Computed values

crystal & space group & method & remark & result & lab value \\
\hline
Sn2SBr2 & P-3m1 & r2SCAN+rVV10 & - & wavenumber of the lowest optical phonon at the Γ point 26 cm⁻¹; wavenumber of the highest vibrational mode at the Brillouin zone center with TO–LO splitting 228 cm⁻¹; mean wavenumber of the polar vibrational modes 26 cm⁻¹ & - \\
tetragonal RbSCN (rubidium thiocyanate) & P4/nmm & r2SCAN+rVV10 & - & magnetic moment per atom 0.00 μB per atom & - \\
tetragonal Cu3Ga3SiSe8 & P-4 & DFT-r2SCAN & - & volume per atom 22.4 Å^3/atom & - \\
tetragonal SrZrSe2 & P4/mmm & DFT-PBEsol & - & volume per atom 23.6 Å^3/atom & - \\
cubic AuSe2 & Pa-3 & DFT-r2SCAN & - & volume per atom 22.8 Å^3/atom & - \\
Li2CaGeO4 & I-42m & DFT-HSE06 & - & E_form -2.32 eV/atom & - \\
monoclinic RbIClF & Cm & r2SCAN+rVV10 & - & volume per atom 31.5 Å^3/atom & - \\
Sc2Os3Al & P63/mmc & PBEsol, Reuss's bound at 300 K & - & PBEsol-calculated K_Reuss at room temperature 197 GPa & - \\
tetragonal LaAlSi & I41md & DFT-PBEsol & - & magnetic moment per atom 0.00 μB per atom & - \\
orthorhombic BiNbO4 (bismuth niobate) & Pnna & DFT-HSE06 & - & magnetic moment per atom 0.00 μB per atom & - \\
LuGaF6 & R-3 & DFT-r2SCAN & - & volume per atom 14.5 Å^3/atom & - \\
cubic Cs2GeF6 (cesium hexafluorogermanate) & Fm-3m & DFT-r2SCAN & without LO-TO splitting & highest phonon wavenumber at q = 0 (without LO–TO splitting) 598 cm⁻¹ & highest zone-centre phonon 614 cm⁻¹ (powder, Raman) \\